We ran HISS on AgSbF6 (R-3) (remark: without LO-TO splitting) and found that its highest-frequency Γ mode without LO–TO splitting is 670 cm⁻¹.
We ran SevenNet-l3i5 (machine-learned potential) on CaHOF (R3m) (remark: without LO-TO splitting) and found that its highest-frequency Γ mode without LO–TO splitting is 3518 cm⁻¹.
When Ba6S5Te (C2/m) (+4.5% shear strain between [001] and [010]) is calculated with PBEsol (remark: without LO-TO splitting), the highest-frequency Γ mode without LO–TO splitting is 218 cm⁻¹.
When Cu3AsS4 (P-43m) (+3% biaxial strain in the (111) plane) is calculated with r2SCAN (remark: without LO-TO splitting), the highest-frequency Γ mode without LO–TO splitting is 310 cm⁻¹.
We ran r2SCAN on Mg3Hf4Zr2 (P-1) (at 2 GPa) (remark: without LO-TO splitting) and found that its highest-frequency Γ mode without LO–TO splitting is 259 cm⁻¹.
We ran PBEsol on ScInW2N6 (Pm) (-2% biaxial strain in the (100) plane) (remark: without LO-TO splitting) and found that its highest-frequency Γ mode without LO–TO splitting is 968 cm⁻¹.
We ran PBEsol on Au7Zn (Fm-3m) (remark: without LO-TO splitting) and found that its highest-frequency Γ mode without LO–TO splitting is 164 cm⁻¹.
When SrRhGa (P4/nmm) (+1.5% biaxial strain in the (001) plane) is calculated with PBEsol (remark: without LO-TO splitting), the highest-frequency Γ mode without LO–TO splitting is 223 cm⁻¹.
We ran MACE-MPA-0 (machine-learned potential) on Sc2RhZn (P4/mmm) (remark: without LO-TO splitting) and found that its highest-frequency Γ mode without LO–TO splitting is 198 cm⁻¹.
When InAlAsSb (Pmm2) (-1.2% uniaxial strain along [010]) is calculated with MACE-MPA-0 (machine-learned potential) (remark: without LO-TO splitting), the highest-frequency Γ mode without LO–TO splitting is 310 cm⁻¹.
When VRuCu2 (P4/mmm) is calculated with PBEsol (remark: without LO-TO splitting), the highest-frequency Γ mode without LO–TO splitting is 267 cm⁻¹.
When ScO2 (P-1) (+2% uniaxial strain along [001]) is calculated with MACE-MPA-0 (machine-learned potential) (remark: without LO-TO splitting), the highest-frequency Γ mode without LO–TO splitting is 1004 cm⁻¹.
As measured, unstrained GeO2 (rutile, P42/mnm) has a highest zone-centre phonon of 870 cm⁻¹ (single crystal, nonpolarized backscattering Raman). We ran LDA on argutite (GeO2) (+2% uniaxial strain along [110]) (remark: without LO-TO splitting) and found that its highest-frequency Γ mode without LO–TO splitting is 824 cm⁻¹.
When Nb2Pb (I4/mmm) is calculated with HSE06 (remark: without LO-TO splitting), the highest-frequency Γ mode without LO–TO splitting is 212 cm⁻¹.
When Mg2PdH4 (I4/mmm) is calculated with PBEsol (remark: without LO-TO splitting), the highest-frequency Γ mode without LO–TO splitting is 1903 cm⁻¹.
When V3WGa2C2 (P3m1) is calculated with PET-OMat-S (machine-learned potential) (remark: without LO-TO splitting), the highest-frequency Γ mode without LO–TO splitting is 673 cm⁻¹.